Simulation summary

1. MgO₈SnZn₆ in Cm: r2SCAN volume per atom 12.6 Å³/atom
2. face-centered cubic iridium: PBE volume per atom 14.5 Å³/atom; vs experimental value: volume = 14.15 Å³/atom (diffraction)
3. FeCo6 in R-3: SevenNet-l3i5 (machine-learned potential) volume per atom 11.1 Å³/atom
4. cubic diamond (carbon): PBE+D2 volume per atom 5.7 Å³/atom; vs experimental value: volume = 5.67 Å³/atom (diffraction)